Simulation summary

Task: estimate the rev-vdW-DF2 result for trigonal HgGaBr (space group P3m1, no. 156).
Answer: compression modulus 16 GPa

Task: estimate the MACE-MPA-0 (machine-learned potential) result for tetragonal Zr2PdPtCu2In2 (space group P-4m2, no. 115).
Answer: average volume per atom 17.7 Å³/atom

Q: What does HSE06 give for monoclinic Ba3Pb2SnS6 (space group C2, no. 5)?
A: The mean interatomic distance between barium and its 6 nearest neighbouring atoms is 3.158 Å and the mean interatomic distance between lead and its 6 nearest neighbouring atoms is 3.057 Å.

When ZnSe (F-43m) is measured, the band gap is 2.7 eV (p-type).
Q: What does revPBE0 give for zinc-blende ZnSe (space group F-43m) (+2% biaxial strain in the (110) plane, other dimensions held)?
A: The theoretical bandgap energy is 2.92 eV.

Task: estimate the r2SCAN result for BaZrIr (space group P4/nmm) (remark: doubtful).
Answer: intraband plasma frequency ωp (E ∥ c) 2.441 eV

Q: What does HSE06 give for tetragonal Zr4PdAg (space group I422, no. 97)?
A: The density of electronic states g(E) within roughly 0.2 eV on either side of the Fermi level is 0.773 states/eV per atom, the elastic stiffness c11 is 148.7 GPa, the elastic stiffness c12 is 121.0 GPa, the elastic stiffness c13 is 95.74 GPa, the elastic stiffness c33 is 161.2 GPa and the elastic stiffness c44 is 16.62 GPa.

Q: What does HSE06 give for Ti2SiGeO8 (space group I-4m2) (on the lattice of Hf2SiGeO8)?
A: The average nearest-neighbour interatomic distance is 1.779 Å and the average Ti-site bond length (8 nearest neighbors) is 2.174 Å.

When unstrained Se (P3221) is measured, the smallest direct gap is 1.95 eV (at an unstated temperature).
Q: What does HSE06+D3(BJ) give for trigonal Se (space group P3121) (+1.6% biaxial strain in the (11-20) plane)?
A: The theoretical smallest valence-to-conduction band gap at the same k-point is 1.588 eV.

Task: estimate the PBEsol result for AgCu2In (space group Ama2).
Answer: average volume per atom 15.1 Å³/atom

When NaScS2O8 (β) is measured, the refractive index is 1.569 (single crystal, at 589 nm, greatest principal value).
Task: estimate the r2SCAN result for trigonal NaScS2O8 (space group P-3m1, no. 164).
Answer: lowest zone-centre optic mode frequency (negative when imaginary) -28.78 1/cm, direction-averaged optical dielectric constant 2.700, long-wavelength index of refraction (isotropic average) 1.643 and optical birefringence (extraordinary minus ordinary) -0.035

Q: What does rMS-RPBEl give for tetragonal PbGeTe4 (space group I422, no. 97)?
A: The average volume per atom is 30.7 Å³/atom.

Task: estimate the PBEsol result for rhombohedral InGa6P7 (space group R3m, no. 160).
Answer: vt (polycrystal) 3.372 km s⁻¹ and ΘD (elastic) 405.1 K

Task: estimate the r2SCAN result for tetragonal NbAu4 (space group I4/m, no. 87) (uniaxial strain ∥ [001]: -2.4%, transverse dimensions constant).
Answer: average nearest-neighbour interatomic distance 2.847 Å, minimum first-shell coordination distance d_min of Au 2.846 Å and largest Au–ligand distance in the first coordination shell 2.936 Å

Q: What does HISS give for rhombohedral MgLa2SnO6 (space group R-3, no. 148) (+0.8% [0001] uniaxial strain)?
A: The theoretical bandgap energy is 7.15 eV.

Task: estimate the PBEsol result for tetragonal VCuZn6 (space group P4/mmm, no. 123).
Answer: elastic stiffness c33 145.1 GPa, elastic stiffness c44 72.13 GPa, Voigt-Reuss-Hill Poisson ratio ν_VRH 0.331, longitudinal acoustic velocity (polycrystalline average) 4.840 km s⁻¹, vt (polycrystal) 2.433 km s⁻¹ and ΘD (elastic) 343.6 K

Task: estimate the r2SCAN result for tetragonal LaRhSi3 (space group I4mm, no. 107).
Answer: enthalpy of formation -0.87 eV/atom